First-principles data

EV93 predicts that a neutral Mg-on-Sn antisite defect (Mg_{Sn}) in MgLa9Sn2 in P4/mmm, #123 (supercell size: 24 atoms) has a density of states within about 0.4 eV of the Fermi level of 1.339 states/eV per atom. TASK predicts that the (100) surface of RbGdTe4 in P4/nbm (13.5 Å film) has a largest spin moment on one atom of 6.807 μB. r²SCAN gives a (010) slab of Cs2TlAs in Amm2, #38 (slab thickness = 11.2 Å) a surface energy of 0.26 J/m². HISS gives a sheet of Sb6SSe3Te5 in Cm, #8 (2-layer stack) a computed band gap of 0.85 eV. PBEsol gives AlGa3As3Sb in Cm, #8 an energy of mixing from Ga4As3Sb and Al4As3Sb in the Pm structure of 2.256 meV/atom. PBEsol+D3 gives a (100) slab of Cd2OSe in Pnma, #62 (slab thickness = 9.0 Å) (remark: doubtful: it includes the strain energy of another functional's geometry) a surface energy of 0.70 J/m². r²SCAN+SOC gives a (100) slab of ThRh2B2C in I4/mmm, #139 (slab thickness = 7.7 Å) (remark: doubtful: it includes the strain energy of another functional's geometry) a surface energy of 2.26 J/m². TM gives Pd3Te2 in Cmcm, #63 a density of states within about 0.4 eV of the Fermi level of 0.559 states/eV per atom. HSE06 predicts that a neutral Ti-site vacancy (V_{Ti}) in TiAl3 in R-3m, #166 (supercell size: 36 atoms) has a density of states within about 0.4 eV of the Fermi level of 0.377 states/eV per atom. N12 gives a (010) slab of Ba2CaIn2Sb4 in C2/m, #12 (slab thickness = 10.2 Å) (remark: doubtful) a density of states within about 0.2 eV of the Fermi level of 0.386 states/eV per atom. PBEsol gives the (100) surface of ScFeSi in P4/nmm (11.7 Å film) a density of states within about 0.2 eV of the Fermi level of 0.902 states/eV per atom, a spin polarisation near the Fermi level of -21.60 % and a largest spin moment on one atom of 1.149 μB. HSE06+D3(BJ) gives an As-for-Se substitution (As_{Se}) (site 2 of 2) in W2SSe2Te in P3m1, #156 (1 of 8 replaced) a computed widest gap near the Fermi level of 0.817 eV and a computed gap between filled and empty levels of 0.000 eV. AM05 predicts that a neutral Zn-site vacancy (V_{Zn}) in ZrTiZn4 in F-43m, #216 (supercell size: 24 atoms) has a density of states within about 0.4 eV of the Fermi level of 0.846 states/eV per atom, a spin polarisation near the Fermi level of -4.79 % and a largest spin moment on one atom of 1.139 μB. PBEsol gives Tl2HgSiSe4 in I-42m, #121 a volume of 26.2 Å³ per atom. r²SCAN+rVV10 predicts that Pb substituting for Bi (site 3 of 3) in BiTeO4 in P1 (1 in 8) has a largest spin moment on one atom of 0.176 μB. r²SCAN+rVV10 predicts that a sheet of In2ZrSe3 in P21/m (2 layers) (remark: doubtful: the gap is so narrow that the bands may be crossed or inverted) has a computed band gap of 0.13 eV. SOGGA predicts that trirutile WV2O6 has a density of states within about 0.4 eV of the Fermi level of 0.515 states/eV per atom, a spin polarisation near the Fermi level of 76.19 % and a largest spin moment on one atom of 1.691 μB. Experiment gives it an ordered moment of 0.9 μB (for V, neutron powder diffraction). HSE12s predicts that Ni3Al in Pmmn, #59 has a density of states within about 0.2 eV of the Fermi level of 0.499 states/eV per atom. HSE06 predicts that a Na-for-Ca substitution (Na_{Ca}) in BaCaTe4 in P4/nbm, #125 (1 of 8 replaced) (remark: doubtful: it includes the strain energy of another functional's geometry) has a substitution energy of 1.99 eV. optPBE-vdW predicts that a Pb-for-Ga substitution (Pb_{Ga}) (4-fold site) in Ba2Au4ZnGa3 in C222, #21 (1 of 9 replaced) has a density of states within about 0.4 eV of the Fermi level of 0.510 states/eV per atom. HSE06 predicts that a Co-for-Cu substitution (Co_{Cu}) (site 4 of 5) in Pt6Cu5 in P1, #1 (1 of 15 replaced) has a density of states within about 0.4 eV of the Fermi level of 0.429 states/eV per atom, a spin polarisation near the Fermi level of -2.78 %, a net spin moment of the cell of 3.489 μB and a largest spin moment on one atom of 2.539 μB. r²SCAN predicts that the (10-10) surface of HfCu2Al in P63/mmc (10.8 Å film) has a mean distance to the nearest neighbour of 2.511 Å, a distance between the film's outermost nuclei of 9.381 Å and a shortest distance between two atoms of 2.424 Å. PBEsol predicts that a (110) slab of Zr2NbPd in P4/mmm, #123 (slab thickness = 9.5 Å) has a work function of 4.05 eV. WC predicts that Zn3TlInSe6 in R3, #146 has an energy of mixing from Zn3In2Se6 and Zn3Tl2Se6 in the R3 structure of 0.680 meV/atom.